{"formula": "silver iron fluoride AgFe2F7", "sg": "C2/c", "xc": "r2SCAN", "net magnetic moment μ [Bohr magnetons per atom]": 0.0}
{"formula": "LaCr2BO6", "sg": "R32", "case": "+2.25% shear strain between [1-100] and [0001]", "xc": "PBE", "net magnetic moment μ [Bohr magnetons per atom]": 0.0}
{"formula": "magnesium chromium sulfide MgCr4S8", "sg": "R3m", "xc": "LDA", "net magnetic moment μ [Bohr magnetons per atom]": 0.8}
{"formula": "ordered MnZr0.5Ti0.5O3", "sg": "R3", "case": "biaxially strained by +1.5% in the (0001) plane, cell otherwise fixed", "xc": "PBE", "net magnetic moment μ [Bohr magnetons per atom]": 0.0}
{"formula": "spinel Co3O4", "case": "under 4.5 GPa pressure", "xc": "mBJ", "net magnetic moment μ [Bohr magnetons per atom]": 1.1}
{"formula": "Pr3InN", "sg": "Pm-3m", "case": "-1.6% biaxial strain in the (001) plane", "xc": "PBEsol", "net magnetic moment μ [Bohr magnetons per atom]": 1.3}
{"formula": "B2 MnPd", "sg": "Pm-3m", "case": "-1% uniaxial strain along [001]", "xc": "LDA (VWN)", "net magnetic moment μ [Bohr magnetons per atom]": 0.0}
{"formula": "MnFeIr2O6", "sg": "C2/m", "xc": "r2SCAN", "net magnetic moment μ [Bohr magnetons per atom]": 0.0}
{"formula": "MoVS4", "sg": "P-6m2", "xc": "rev-vdW-DF2", "net magnetic moment μ [Bohr magnetons per atom]": 0.1}
{"formula": "VCuCl2F", "sg": "C2/m", "case": "at 6 GPa", "xc": "PBEsol", "remark": "doubtful: it relaxed to a cell whose proportions differ from the given one's by over 8%", "net magnetic moment μ [Bohr magnetons per atom]": 0.0}
{"formula": "manganese gold phosphide Mn2Au2P", "sg": "Cccm", "xc": "PBE", "net magnetic moment μ [Bohr magnetons per atom]": 0.0}
{"formula": "strontium cobalt manganese oxide SrCoMn2O6", "sg": "C2/m", "xc": "r2SCAN", "net magnetic moment μ [Bohr magnetons per atom]": 0.7}
{"formula": "D019 Fe3Sn", "sg": "P63/mmc", "case": "+1% biaxial strain in the (0001) plane", "xc": "LDA", "net magnetic moment μ [Bohr magnetons per atom]": 1.7, "experiment": "unstrained Fe3Sn (P63/mmc): saturation moment per atom = 1.7 μB (single crystal, 2 K, SQUID magnetometry)"}
{"formula": "lithium rhodium nickel silicide Li2Rh2NiSi2", "sg": "Pbam", "xc": "PBE", "net magnetic moment μ [Bohr magnetons per atom]": 0.0}
{"formula": "tantalum vanadium oxide TaV3O8", "sg": "Amm2", "case": "-1% uniaxial deformation along [010]", "xc": "r2SCAN", "net magnetic moment μ [Bohr magnetons per atom]": 0.3}
{"formula": "ordered CdMnSe0.5Te1.5", "sg": "Cm", "case": "(001) in-plane biaxial strain of +4.5%", "xc": "LDA", "net magnetic moment μ [Bohr magnetons per atom]": 1.2}
{"formula": "jacobsite (MnFe2O4)", "xc": "PBE", "net magnetic moment μ [Bohr magnetons per atom]": 0.7, "experiment": "saturation moment per atom = 0.714 μB (extrapolated to 0 K)"}
{"formula": "hafnium titanium vanadium oxide HfTi2VO8", "sg": "Pm", "case": "+1.6% uniaxial deformation along [100]", "xc": "HSEsol", "net magnetic moment μ [Bohr magnetons per atom]": 0.1}
{"formula": "CrSBr", "sg": "Pmmn", "case": "FM", "xc": "LDA (VWN)", "net magnetic moment μ [Bohr magnetons per atom]": 1.0, "experiment": "CrSBr (orthorhombic layered van der Waals, Pmmn): saturation moment per atom = 0.9167 μB (single crystal, in a saturating field, magnetization)"}
{"formula": "yttrium chromium oxide Y4Cr3O12", "sg": "R-3", "xc": "PBE+U", "net magnetic moment μ [Bohr magnetons per atom]": 0.3}
{"formula": "magnesium cobalt oxide MgCoO2", "sg": "Pmmm", "case": "(100) in-plane biaxial strain of -1%", "xc": "LDA", "net magnetic moment μ [Bohr magnetons per atom]": 0.0}
{"formula": "CsVBr3", "sg": "P63/mmc", "xc": "RPBE", "remark": "not the ground state", "net magnetic moment μ [Bohr magnetons per atom]": 0.6}
{"formula": "cubic CrN", "xc": "PBEsol", "remark": "not the ground state", "net magnetic moment μ [Bohr magnetons per atom]": 0.9}
{"formula": "manganese vanadium oxide MnVO4", "sg": "Cmcm", "xc": "LDA", "net magnetic moment μ [Bohr magnetons per atom]": 0.3}